Experimentally, MgSc2Se4 (Fd-3m) has an optical gap of 2.3 eV (a weak edge, below a stronger one near 2.8 eV, at 295 K, from a Tauc plot of absorption, on a powder). At the HSE06 level, MgSc2Se4 (I-42d) shows a calculated band gap of 1.9 eV.

At the HSE06 level, Pd$_2$Te$_3$ (P-3m1, no. 164) shows a calculated band gap of 0.0 eV.

According to HSE06, KCuPdF$_6$ (P2, no. 3) has a calculated band gap of 2.1 eV.

According to HSE06, YHf$_4$N$_6$ (Cmcm, no. 63) has a calculated band gap of 0.0 eV.

At the HSE06 level, Li$_3$GaSiO$_5$ (Pna2$_1$, no. 33) shows a calculated band gap of 5.7 eV.

At the HSE06 level, ScAu4In (C2/m) shows a calculated band gap of 0.0 eV.

At the r²SCAN+U level, BaW$_6$O$_{18}$ (C2/m, no. 12) shows a calculated band gap of 0.0 eV.

At the HSE06 level, CaYSe$_2$F (P4/nmm, no. 129) shows a calculated band gap of 0.5 eV.

According to r²SCAN+rVV10, Sr$_2$CaSnTe$_4$ (P2/m, no. 10) has a calculated band gap of 1.9 eV.

According to HSE06, CuPtCl6 (C2/m) has a calculated band gap of 1.6 eV.

At the HSE06 level, Tl$_2$CrF$_6$ (P-3m1, no. 164) shows a calculated band gap of 2.4 eV.

At the HSE06 level, Li$_7$Ti$_5$O$_{12}$ (P1, no. 1) shows a calculated band gap of 1.3 eV.